Simulation summary

HSE06 gives Rb3BAs2 [C2/c, monoclinic] a lattice constant a of 9.874 angstrom, a unit-cell parameter b of 9.520 angstrom, a unit-cell edge length c of 9.632 angstrom, a density of 3.269 g/cm^3, an average nearest-neighbour interatomic distance of 2.605 angstrom and a lattice parameter β (conventional cell) of 110.6 deg. In the lab, it shows a = 9.772, b = 9.443, c = 9.649 Å (on the paper's own axes) and a density of 3.334 g/cm³ (monoclinic, single crystal, X-ray density).

r2SCAN gives Pd5AuIn2 [I4/mmm, tetragonal] a lattice constant a of 5.793 angstrom, a unit-cell edge length c of 7.779 angstrom, a density of 12.19 g/cm^3 and an average nearest-neighbour interatomic distance of 2.825 angstrom.

r2SCAN gives Sr2RuGa [R3m, rhombohedral] (-1.5% biaxial strain in the (0001) plane) a lattice constant a of 4.208 angstrom, a unit-cell edge length c of 25.25 angstrom, a density of 4.451 g/cm^3, an average nearest-neighbour interatomic distance of 2.836 angstrom, a shortest Ru–X distance (X in the first shell) of 2.430 angstrom and a longest Ru–neighbour distance in the first coordination sphere of 2.430 angstrom.

HSE06 gives defect stannite ZnGa2Se4 [I-42m] a lattice constant a of 5.474 angstrom, a unit-cell edge length c of 11.36 angstrom, a density of 5.082 g/cm^3, an average nearest-neighbour interatomic distance of 2.437 angstrom and an average distance from Se to its 3 nearest neighbors of 2.445 angstrom. Measurements on ZnGa2Se4 (defect chalcopyrite, I-4) find a density of 5.21 g/cm³ (structure assignment uncertain).

r2SCAN gives LiTiRhPb [F-43m, cubic] (at 5 GPa) a lattice constant a of 6.280 angstrom, a density of 9.785 g/cm^3, an average nearest-neighbour interatomic distance of 2.719 angstrom, a shortest Li–X distance (X in the first shell) of 2.719 angstrom, a longest Li–neighbour distance in the first coordination sphere of 2.719 angstrom and a volumetric change of -3.548 %.

PBEsol predicts that Y3AuZn2 [P-3m1] has a lattice constant a of 4.991 angstrom, a unit-cell edge length c of 6.120 angstrom, a density of 7.477 g/cm^3, an average nearest-neighbour interatomic distance of 2.999 angstrom and an average distance from Y to its 8 nearest neighbors of 3.058 angstrom.

r2SCAN gives Sr2NiCuP2 [P-6m2] a lattice constant a of 3.991 angstrom, a unit-cell edge length c of 8.810 angstrom, a density of 4.912 g/cm^3 and an average nearest-neighbour interatomic distance of 2.592 angstrom.

r2SCAN gives Ba2AuSb [Fm-3m] a lattice constant a of 8.265 angstrom, a density of 6.981 g/cm^3 and an average nearest-neighbour interatomic distance of 3.579 angstrom.

PBEsol predicts that SmBi2O4Br [P4/mmm] has a lattice constant a of 3.891 angstrom, a unit-cell edge length c of 9.162 angstrom, a density of 8.525 g/cm^3 and an average nearest-neighbour interatomic distance of 2.407 angstrom. In experiments on it, a = 3.908, c = 9.194 Å (diffraction).

HSE06 gives Rb5NaO2Te [P4/mmm] a lattice constant a of 5.566 angstrom, a unit-cell edge length c of 10.40 angstrom, a density of 3.144 g/cm^3, an average nearest-neighbour interatomic distance of 2.733 angstrom and a ⟨dNN⟩ for O of 2.162 angstrom.

r2SCAN predicts that BaPtTe [P63/mmc] has a lattice constant a of 4.664 angstrom, a unit-cell edge length c of 9.295 angstrom, a density of 8.724 g/cm^3 and an average nearest-neighbour interatomic distance of 2.981 angstrom.

HSE06 gives RbNaMg2As2 [P4mm, tetragonal] a lattice constant a of 4.472 angstrom, a unit-cell edge length c of 8.152 angstrom, a density of 3.126 g/cm^3, an average nearest-neighbour interatomic distance of 2.925 angstrom and an average distance from Mg to its 4 nearest neighbors of 2.705 angstrom.

HSE06 gives La3LuO6 [P3m1, trigonal] a lattice constant a of 3.844 angstrom, a unit-cell edge length c of 12.08 angstrom, a density of 7.387 g/cm^3, an average nearest-neighbour interatomic distance of 2.351 angstrom, a shortest Lu–X distance (X in the first shell) of 2.164 angstrom and a longest Lu–neighbour distance in the first coordination sphere of 2.260 angstrom.

r2SCAN predicts that In4NAs3 [P3m1] has a lattice constant a of 4.127 angstrom, a unit-cell edge length c of 13.58 angstrom, a density of 5.786 g/cm^3, an average nearest-neighbour interatomic distance of 2.460 angstrom, a shortest In–X distance (X in the first shell) of 2.164 angstrom and a longest In–neighbour distance in the first coordination sphere of 2.650 angstrom.

PBEsol gives CaPb2Te3 [Immm] a lattice constant a of 4.527 angstrom, a unit-cell parameter b of 6.402 angstrom, a unit-cell edge length c of 13.62 angstrom, a density of 7.044 g/cm^3 and an average nearest-neighbour interatomic distance of 3.186 angstrom.

r2SCAN predicts that ScNi2Al [P63/mmc] has a lattice constant a of 4.058 angstrom, a unit-cell edge length c of 8.063 angstrom, a density of 5.469 g/cm^3 and an average nearest-neighbour interatomic distance of 2.492 angstrom.